Computed values

r²SCAN run on Cu7Pd24InS14 (Cm) finished: volume = 15.5 Å^3/atom
r2SCAN+rVV10 run on silicon(IV) sulfide (SiS2) (Fdd2) finished: hole effective mass in the lightest direction = 4.01 m₀, hole effective mass in the heaviest direction = 9.42 m₀, absolute VBM offset between spin channels = 0.00 eV, splitting between the top two valence bands at the VBM = 0.19 eV
r2SCAN, against HSE06's band edges run on BeS (R3m), Li on Be's site finished: dopant acceptor ionization energy E_A − E_V = 0.56 eV, trap depth of the deepest defect level, relative to the nearest band edge = 0.56 eV
r²SCAN run on Pd5Au4Sn (115) (P-4m2) finished: vacuum work function = 5.04 eV
r²SCAN run on CaBiO(CO3)F (C2/m) finished: volume = 12.7 Å^3/atom [experimental value: CaBiO(CO3)F (Pmmn): volume = 12.23 Å³/atom (diffraction)]
r²SCAN run on molybdenum dinitride (MoN2) (P-6m2) finished: net spin moment = 0.00 μB/atom
PBEsol run on Na3Ga3(TeO6)(AsO4)2 (21-31) (P321) (remark: perhaps lowered by a distortion) finished: surface energy σ = 0.94 J/m^2
r2SCAN+rVV10 run on NaCu2Sn (R-3m) finished: modulus of rigidity (G) = 11 GPa, modulus of elasticity = 28 GPa
r²SCAN run on Ti3Co4Be7Si (Fm-3m) finished: density = 5.00 g/cm^3, E_coh per atom = 4.67 eV atom⁻¹, D(E_F) = 0.363 per eV per atom
r²SCAN run on MgPd (P4/mmm) finished: density = 6.93 g/cm^3, E_coh per atom = 3.62 eV atom⁻¹, D(E_F) = 0.323 per eV per atom
r2SCAN+U run on La2CoGaO6 (R-3) finished: net spin moment = 0.00 μB/atom
r2SCAN+U+rVV10 run on V2W2O11 (001) (C2/m) finished: E_vac − E_VBM = 8.43 eV
r²SCAN run on Ac4Be3O9 (Amm2) finished: volume = 15.8 Å^3/atom
LDA run on Mg2Sc2Zr6C3N7 (Cmmm) finished: ΔH_f = -1.63 eV atom⁻¹
r²SCAN run on Hf3ZnO (Cmcm), (010) surface finished: surface energy σ = 1.59 J/m^2
HSE06 run on Ra2ScZrO5F (P4mm) finished: ΔH_f = -3.40 eV atom⁻¹